Task: estimate the SevenNet-0 (machine-learned potential) result for Zn8S6TeSe (space group Pm).
Answer: volume per atom 21.7 Å³/atom

Q: What does r2SCAN give for BiPt4Sb3Se4 (space group Cm, monoclinic)?
A: The volume per atom is 22.9 Å³/atom.

Q: What does PET-MAD-S 1.6+D3(BJ) (machine-learned potential) give for InCdAsS (space group R3m, rhombohedral)?
A: The volume per atom is 26.6 Å³/atom.

In the lab, SrTiO3 (Pm-3m) shows a volume of 11.91 Å³/atom (diffraction).
Task: estimate the MACE-MPA-0 (machine-learned potential) result for SrTiO3 (space group R-3).
Answer: volume per atom 13.6 Å³/atom